Simulation summary

compound; space group; case; observed; functional; remark; result
Zn6SSe2Te3; Pm; -; -; GGA-PBEsol; -; "lattice constant a 7.107 Å; lattice constant b 4.114 Å; lattice constant c 10.04 Å"
Zr2BTe; P63/mmc; Br at the Te position, x_Br = 25%; -; optB88-vdW; -; density of states within about 0.4 eV of the Fermi level 0.430 states/eV per atom
Sb4SSeTe4; R3m; neutral Te vacancy (site 3 of 4), cell size N_atoms = 40; -; TASK; -; "calculated widest gap near the Fermi level 0.200 eV; calculated gap between filled and empty levels 0.200 eV"
Zr2Nb2WC5; Cm; neutral Zr vacancy (site 1 of 2), 30-atom cell; -; TM; -; density of states within about 0.4 eV of the Fermi level 0.281 states/eV per atom
Sc3IrGa2Al3 (10-10); P-62m; film thickness 5.7 Å; -; HSE; -; work function 3.43 eV
Sc3MoN4 (110); P2/c; film thickness 7.9 Å; -; HSE12; -; electron affinity 2.14 eV
NaC (sodium carbide); Immm; (010) surface plane, film thickness 13.5 Å; -; HLE17; -; ionization potential 6.38 eV
MgGa5; R32; neutral Mg vacancy, Ga-rich case, periodic cell with 24 atoms; -; HSE; doubtful: it includes the strain energy of another functional's geometry; defect formation energy 0.55 eV
CaYSc2Se4; P2/m; neutral native Y interstitial, supercell size: 32 atoms, reference: pure elements; -; r2SCAN+SOC; doubtful: it includes the strain energy of another functional's geometry; defect formation energy 4.18 eV
Fe3C (iron carbide); Pnma; -; volume = 9.68 Å³/atom (160 K, diffraction); GGA-PBEsol; -; volume 9.0 Å³ per atom
Nb8Fe; Fmmm; (010) surface, 9.7 Å film; -; GGA-PBEsol; -; surface energy 2.56 J/m²
MgY4In3; -; slab cut parallel to the (100) plane, ~10 Å slab cut parallel to {110} of the cubic parent structure, with Pb occupying the outermost In sites; -; HSE12s; -; calculated band gap 0.00 eV
Sr3NbTi2O9; P-3m1; -; -; HSE; -; density of states within about 0.4 eV of the Fermi level 0.172 states/eV per atom
ScIn3GaN5; Imm2; (100) surface, 6.9 Å film; -; vdW-DF2; doubtful: the cells may differ in a second way, such as a distortion that only some of them made, so their differences needn't come from the stated change; ionization potential 5.37 eV
MgLa3Pt2AuIn2; Amm2; Ag at the In position, substituted fraction x = 1/8; -; HSE; -; density of states within about 0.4 eV of the Fermi level 0.516 states/eV per atom
ilmenite-type ZnSnO3; R-3; Be substituting for Sn, 1 in 8; -; GGA-PBEsol; -; "net spin moment of the cell 2 μB; largest spin moment on one atom 0.257 μB"
SrHfP2O8; C2/m; -; -; HSE; -; "calculated widest gap near the Fermi level 6.612 eV; calculated gap between filled and empty levels 6.612 eV"
Ta4WC5; -; (100) film, about 14 Å thick ({211} on the underlying cubic axes), with Nb for the outermost Ta; -; PBEsol+DMFT; -; calculated band gap 0.00 eV
LaPd2Sn2 (010); C2/m; film thickness 13.6 Å; -; GGA-PBEsol; -; work function 4.06 eV
Cd4TeSe2S; Cm; -; -; HSE; -; calculated band gap 1.44 eV
Sc3HfPd4; R-3m; -; -; r²SCAN; -; calculated band gap 0.00 eV
YAlCO (11-20); R-3m; film thickness 8.6 Å; -; N12; -; electron affinity 2.24 eV
Y3PtAl3Si2; P-62m; neutral Y on the Al site, supercell size: 27 atoms, reference: pure elements; -; r²SCAN; -; defect formation energy 1.45 eV
BaMnNiP2; I-4m2; Cr at the Mn position, substituted fraction x = 1/5; -; r²SCAN; -; density of states within about 0.4 eV of the Fermi level 0.487 states/eV per atom
CdBiS2Cl (100); C2/m; film thickness 12.7 Å; -; GGA-PBEsol; -; surface energy 0.45 J/m²
Fe5CoNi4; P4/mmm; -; -; MEAM (force field); -; bulk modulus 186 GPa
MnSb2S4; P-1; -; -; rVV10; not the ground state; largest spin moment on one atom 4.289 μB
SrH4N2 (110); I41/amd; film thickness 9.6 Å; -; HSE; -; "distance between the film's outermost nuclei 9.531 Å; shortest distance between two atoms 1.018 Å"
MgVO3; Cmcm; S substituting for O (2-fold site), 1 in 24; -; HSE; -; "lattice constant a 5.255 Å; lattice constant b 10.29 Å; lattice constant c 5.216 Å; mean distance from the doped site to its nearest neighbour 2.039 Å; change in volume per atom 2.045 %"
Li2SeI6; R-3; 2D sheet, 1-layer; -; MACE-MPA-0+D3(BJ) (machine-learned potential); -; energy of formation -0.79 eV per atom
Ti2CoCu3Al2; Pm; Ga at the Al position (5-fold site), substituted fraction x = 1/8; -; rev-vdW-DF2; doubtful: it includes the strain energy of another functional's geometry; substitution energy 0.11 eV
Ge4Se3Te; P21/m; 2D sheet, 1-layer; -; r2SCAN+rVV10; -; electron affinity 3.31 eV